Calculated properties

formula & symmetry & system & experiment & method & remark & result \\
\hline
hexagonal YSeH & P6$_3$/mmc, no. 194 & - & - & optPBE-vdW & - & formation energy per atom -1.5 eV per atom \\
triclinic InAlY$_2$Br$_8$ & P-1, no. 2 & - & - & SCAN & doubtful: it includes the strain energy of another functional's geometry & formation energy per atom -1.7 eV per atom \\
monoclinic GaInCdSe$_2$Te$_2$ & C2, no. 5 & P = 2 GPa & - & MACE-MPA-0 (machine-learned potential) & - & volume 31 A^3/atom \\
TaMoCo6 & P4/mmm & - & - & MACE-MPA-0 (machine-learned potential) & - & elastic stiffness c44 148.5 GPa; ν (Hill average) 0.274; isotropic aggregate V$_P$ 5.957 km s⁻¹; transverse wave speed c$_T$ in a polycrystalline solid 3.324 km s⁻¹; Θ$_D$ (elastic) 482.7 K \\
hexagonal GaPt$_2$Hf & P6$_3$/mmc, no. 194 & under biaxial strain of +1.5% in the (11-20) plane, other dimensions fixed & - & r2SCAN & - & softest optical mode frequency at q = 0 (negative if unstable) 57.27 1/cm \\
α-cristobalite GeO$_2$ & - & +2.25% axial strain in the [100] direction & unstrained GeO2 (P42/mnm): electronic permittivity 4.1 (in the basal plane); unstrained GeO2 (amorphous): refractive index 1.607 (at 589 nm) & PBEsol & - & softest optical mode frequency at q = 0 (negative if unstable) 66.99 1/cm; mean electronic dielectric constant ε$_∞$ 2.953; mean long-wavelength refractive index 1.718 \\
AuAsO2 & P21/m & +0.8% biaxial strain in the (001) plane & - & r2SCAN & - & volume 16 A^3/atom \\
trigonal V$_2$WTa$_2$C$_5$ & P3m1, no. 156 & - & - & PBEsol & - & volume 10 A^3/atom \\
monoclinic Al$_4$W$_3$Nb & Pm, no. 6 & - & - & PBEsol & without LO-TO splitting & maximum zone-center phonon frequency (no LO-TO splitting) 349 1/cm \\
monoclinic GaAuSeS & C2, no. 5 & - & - & SevenNet-l3i5 (machine-learned potential) & - & bulk elastic modulus 22 GPa \\
tetragonal HgAg$_2$GeS$_4$ & I-4, no. 82 & - & - & r2SCAN & without LO-TO splitting & maximum zone-center phonon frequency (no LO-TO splitting) 361 1/cm \\
rhombohedral AgIn$_4$LaS$_8$ & R3m, no. 160 & - & - & PBEsol & - & formation energy per atom -0.8 eV per atom \\
orthorhombic CaO$_2$ & Cmcm, no. 63 & - & - & LDA & - & volume 13 A^3/atom \\
cubic CuO & F-43m, no. 216 & - & CuO (C2/c): volume 10.13 Å³/atom (diffraction) & LDA & - & volume 11 A^3/atom \\
tetragonal B$_2$NP & P-4m2, no. 115 & - & - & r2SCAN & - & formation energy per atom -0.4 eV per atom \\
orthorhombic AlPd$_2$Pt & Fmmm, no. 69 & - & - & vdW-DF-cx & - & volume 14 A^3/atom \\
CdSc3N & Pm-3m & on the lattice of MgSc3N & - & r2SCAN & - & mean nearest-neighbour (NN) spacing 2.443 Å; ⟨d⟩ from the Cd site to its 12 NNs 3.191 Å \\
cubic NbGaO$_4$ & F-43m, no. 216 & - & NbGaO4 (C2): volume 12.59 Å³/atom (diffraction) & r2SCAN & - & volume 25 A^3/atom \\
triclinic SrCl$_4$ & P-1, no. 2 & - & - & PBEsol & doubtful & harmonic mean of the directional hole effective masses 2.501 mₑ \\
8H-SiC & P6$_3$mc, no. 186 & P = 7.5 GPa & SiC (3C, F-43m) at ambient pressure: smallest direct gap 6.0 eV (298 K) & GFN1-xTB (tight binding) & - & computed min. direct gap 2.846 eV \\
trigonal Au$_3$RbS$_2$ & P-3m1, no. 164 & - & - & MS1 & - & formation energy per atom -0.5 eV per atom \\
hcp Au & - & - & volume 17.77 Å³/atom (diffraction) & HISS & - & volume 18 A^3/atom \\
CaSiF6 & Fm-3m & on the lattice of CaTiF6 & - & HSE06 & - & computed band-gap energy 9.0 eV \\
Ti2Al & P63/mmc & - & - & r2SCAN & - & ρ 4.128 g/cm^3; mean nearest-neighbour (NN) spacing 2.669 Å; length of lattice vector a 4.543 Å; c-axis length 5.524 Å; ⟨d⟩ from the Al site to its 11 NNs 2.834 Å \\
tetragonal NiCs$_2$Br$_5$ & I4mm, no. 107 & - & - & PBEsol & - & Voigt–Reuss–Hill shear modulus 5.48 GPa; E$_{VRH}$ 14.11 GPa; elastic stiffness c11 16.43 GPa; elastic stiffness c12 6.81 GPa; elastic stiffness c13 9.09 GPa; elastic stiffness c33 16.68 GPa \\
tetragonal Rh$_2$TiY & P4/mmm, no. 123 & - & - & vdW-DF-cx & - & DOS near E$_F$ (about ±0.2 eV) 0.855 states/eV per atom; avg. Fermi velocity v$_F$ 3.039 10⁵ m/s \\
cubic AuNa$_3$O & Pm-3m, no. 221 & - & - & PBEsol & - & formation energy per atom -0.8 eV per atom \\
triclinic CuSc$_3$O$_6$ & P-1, no. 2 & under biaxial strain of +3% in the (010) plane, other dimensions fixed & - & r2SCAN & - & softest optical mode frequency at q = 0 (negative if unstable) 150.8 1/cm \\
tetragonal Zn$_2$RhSc$_3$ & P4/mmm, no. 123 & - & - & PET-OMat-S (machine-learned potential) & - & elastic stiffness c44 54.18 GPa; ν (Hill average) 0.301; isotropic aggregate V$_P$ 5.030 km s⁻¹; transverse wave speed c$_T$ in a polycrystalline solid 2.683 km s⁻¹; Θ$_D$ (elastic) 339.7 K \\
CoGa & P213 & - & - & PBEsol+SOC & - & DOS near E$_F$ (about ±0.2 eV) 0.956 states/eV per atom; maximum local spin moment 0.465 Bohr magnetons; maximum absolute m$_{orb}$ over all atomic sites 0.029 Bohr magnetons \\
Mg3Sr & Fm-3m & - & - & r2SCAN-L & - & volume 28 A^3/atom \\
ZrSe3 & P21/m & -2% uniaxial strain along [010] & unstrained ZrSe3 (monoclinic quasi-1D ZrSe3, P21/m): highest zone-centre phonon 300 cm⁻¹ (Raman scattering) & HSE06+D3(BJ) & without LO-TO splitting & maximum zone-center phonon frequency (no LO-TO splitting) 313 1/cm \\